Task: estimate the DFT-PBE result for orthorhombic NiGe(100) (Pnma) (d_slab = 13.3 Å).
Answer: workfunction 4.4 eV

Q: What does PBE+D3 give for zinc-blende SiC(110) (6.2 Å thick hydrogen-passivated film)?
A: The theoretical energy gap is 2.5 eV.
In the lab, bulk SiC (3C, F-43m) shows a band gap of 2.36 eV (approximate).

Q: What does MACE-MPA-0 (machine-learned potential) give for the cobalt zinc telluride CoZnTe2 (R3m)?
A: The incompressibility is 41 GPa.

Q: What does DFT-PBE give for Ni3Fe intermetallic (I4/mmm)?
A: The density of electronic states g(E) within roughly 0.4 eV on either side of the Fermi level is 0.989 states/eV per atom, the spin polarization near the Fermi level is -57.86 % and the highest spin magnetic moment among all atomic sites is 2.826 Bohr magnetons.
Experiment gives Ni3Fe (Pm-3m) an ordered moment of 2.97 μB (for Fe, neutron diffraction).

Q: What does DFT-r2SCAN give for a neutral Al vacancy (site 3 of 3) in lithium aluminum oxide LiAl5O8 (Pmna) (calculated in a cell of 28 atoms)?
A: The net spin magnetisation per cell is 3 Bohr magnetons and the highest spin magnetic moment among all atomic sites is 0.436 Bohr magnetons.

Q: What does EAM (force field) give for TiWMoNi intermetallic (F-43m)?
A: The lowest optical phonon frequency at Γ (imaginary shown as negative) is 179.8 1/cm.

Q: What does DFT (LDA) give for Al substituting for Ge (site 1 of 3) in Ge3Si3N8 (Cc) (1 in 6)?
A: The theoretical largest energy gap near the Fermi level is 3.268 eV and the theoretical HOMO-LUMO energy gap ΔEHL is 0.000 eV.

Q: What does DFT-r2SCAN give for a neutral Cu interstitial defect in calcium zinc fluoride CaZnF4 (C2/c) (calculated in a cell of 24 atoms)?
A: The greatest distance moved by any host atom is 0.859 Å.

Task: estimate the DFT-PBE result for the (11-20) facet of hafnium zirconium ruthenium antimonide HfZrRu2Sb2 (R3m) (d_slab = 8.8 Å).
Answer: density of electronic states g(E) within roughly 0.2 eV on either side of the Fermi level 0.827 states/eV per atom

Task: estimate the PBE+D3(BJ) result for neutral interstitial Te in SnTiS3Te (P3m1) (calculated in a cell of 24 atoms).
Answer: greatest distance moved by any host atom 0.427 Å

Task: estimate the DFT-PBEsol result for the (010) facet of tungsten molybdenum oxide WMoO4 (Cmmm) (d_slab = 3.5 Å).
Answer: workfunction 5.6 eV

Task: estimate the DFT (LDA) result for CoAl intermetallic (R-3m).
Answer: net magnetization 0.2 μ_B/atom